First-principles data

crystal; space group; system; experimental value; theory; remark; volume [Å³ per atom]
CdHgSe2; R3m; -; -; Stillinger-Weber (force field); -; 28
Ti₂ZrO₆; Immm; -; -; r2SCAN; -; 10
rock salt zirconium carbide; Fm3̄m; under 5 GPa pressure; ZrC (Fm-3m) at ambient pressure: volume = 12.98 Å³/atom (298 K, diffraction); PBE; -; 13
Cs₂CuF₆; Fm3̄m; -; volume = 19.41 Å³/atom (diffraction); PW91; -; 20
MgZnSn₂O₆; R3; -; -; PBE+D3; -; 12
Na3ScI6; Fm-3m; at 6 GPa; -; PBEsol; -; 32
Hf₂Nb₂Mo₂C₅; Cm; +1.6% (001) biaxial strain; -; PBEsol; -; 12
HgS (mercury sulfide); P3₂21; -; volume = 23.55 Å³/atom (diffraction); LDA; doubtful: it relaxed to a cell whose proportions differ from the given one's by over 8%; 20
InGaSnO₅; P2/m; -3% (001) biaxial strain; -; PET-MAD-S 1.6 (machine-learned potential); -; 12
ordered Sc₀.₅Al₀.₅N; R3̄m; -; -; PET-OMat-S (machine-learned potential); -; 10
Li₅TaO₅; C2/m; [100] axis strained uniaxially by -0.8%; -; PET-MAD-S 1.6 (machine-learned potential); -; 10
Pr (praseodymium); Fm3̄m; -; Pr (P63/mmc): volume = 34.51 Å³/atom (diffraction); MACE-MPA-0 (machine-learned potential); -; 36